DFT results

HSE gives rhombohedral Ru₃WC₄ in R3m a lowest zone-centre optic mode frequency (negative when imaginary) of 143.1 1/cm.
r²SCAN gives monoclinic SrBa₃H₆Br₂ in Cm a mean nearest-neighbour (NN) distance of barium for a coordination number of 7 of 2.743 angstrom and a mean nearest-neighbour (NN) distance of strontium for a coordination number of 7 of 2.665 angstrom.
r²SCAN predicts that cubic WSTe in F4̄3m has a D(E) averaged from about 0.4 eV below to about 0.4 eV above EF of 0.640 states/eV per atom.
r2SCAN50 predicts that rhombohedral Al₄P₂AsSb in R3m (-1.5% biaxial strain in the (0001) plane) has a computed direct band gap of 3.704 eV.
DFT-LDA gives NbRh5 in Cmmm (-2.4% biaxial strain in the (001) plane) a computed energy gap of 0.0 eV.
vdW-DF3-opt2 gives tetragonal CuBa₂O₄ in I4/mmm a D(E) averaged from about 0.2 eV below to about 0.2 eV above EF of 0.563 states/eV per atom.
optB88-vdW gives tetragonal AgZnBa₂N in P4/mmm a D(E) averaged from about 0.2 eV below to about 0.2 eV above EF of 0.615 states/eV per atom.
GAM predicts that TiAl3-type Pd₃V (+3% shear strain between [100] and [001]) (remark: doubtful) has an energy difference ΔE with respect to the unstrained lattice of 4.723 meV atom⁻¹ and a shear stress component of 3.204 GPa.
rev-vdW-DF2 gives triclinic SiAsS in P1̄ (-1.2% uniaxial strain along [100]) a mean atomic volume of 23 Å3/atom.
SOGGA11 gives trigonal Na₃IF₂ in P3̄m1 an elastic Debye temperature θD of 243.8 K.
HSE gives rhombohedral BiIn₂Se in R3̄m a D(E) averaged from about 0.2 eV below to about 0.2 eV above EF of 0.331 states/eV per atom and an average band velocity magnitude at EF of 10.61 10⁵ m/s.
GGA-PBEsol gives rhombohedral Ti₃La₄O₁₂ in R3̄ (+2.4% biaxial strain in the (11-20) plane, other dimensions held) a computed direct band gap of 2.987 eV. As measured, Ti3La4O12 (R-3) has an optical gap of 3.9 eV (at an unstated temperature, from a diffuse-reflectance Tauc plot, on a powder).
HSE gives Ga2AlPSb2 in P3m1 (+1.5% uniaxial strain along [1-100]) a computed energy gap of 0.0 eV.
GGA-PBEsol predicts that monoclinic GaNaRb₂I₄ in P2/m (at 1 GPa) has a mean atomic volume of 38 Å3/atom.
SevenNet-l3i5 (machine-learned potential) gives tetragonal RhPt₂Fe in I4̄m2 (at 4 GPa) a mean atomic volume of 14 Å3/atom.
r²SCAN gives Y5AlSb6 in R3 a mean atomic volume of 36 Å3/atom.
GGA-PBEsol predicts that trigonal Zn₃Hg₂MgS₆ in P3m1 (at 1.5 GPa) (remark: without LO-TO splitting) has a highest Γ-point phonon frequency of 392 1/cm.
r²SCAN gives beta-Sn in I41/amd (-1.5% uniaxial strain along [110]) a mean atomic volume of 27 Å3/atom. Measurements on unstrained Sn (I41/amd) find a volume of 27.05 Å³/atom (diffraction).
HSE06+D3(BJ) predicts that 3R-NbS2 in R3m (-1% biaxial strain in the (0001) plane) has a D(E) averaged from about 0.2 eV below to about 0.2 eV above EF of 0.666 states/eV per atom, an average band velocity magnitude at EF of 3.130 10⁵ m/s, an energy difference ΔE with respect to the unstrained lattice of 3.441 meV atom⁻¹ and an average in-plane stress (σxx + σyy)/2 (tensile > 0) of -2.927 GPa.
GGA-PBEsol predicts that monoclinic GaAl₃As₂Sb₂ in C2 (remark: doubtful) has a static dielectric constant of 14.
r²SCAN predicts that monoclinic Sn₂Zn₂S₃Se in Cm has a lowest zone-centre optic mode frequency (negative when imaginary) of 37.33 1/cm, an average high-frequency dielectric constant of 7.546 and a long-wavelength refractive index n∞ averaged over polarisation directions of 2.747.
GGA-PBEsol gives trigonal PbLi₂F₆ in P3̄1m a bulk modulus B0 of 57 GPa.
SevenNet-l3i5 (machine-learned potential) predicts that monoclinic Sn₄PbMgSe₆ in P2/m (+2.4% shear strain between [001] and [010]) (remark: without LO-TO splitting) has a highest Γ-point phonon frequency of 193 1/cm.
AM05+U predicts that monoclinic CuCdCa₄O₆ in C2/m has a magnetic moment per atom of 0.1 μB/atom.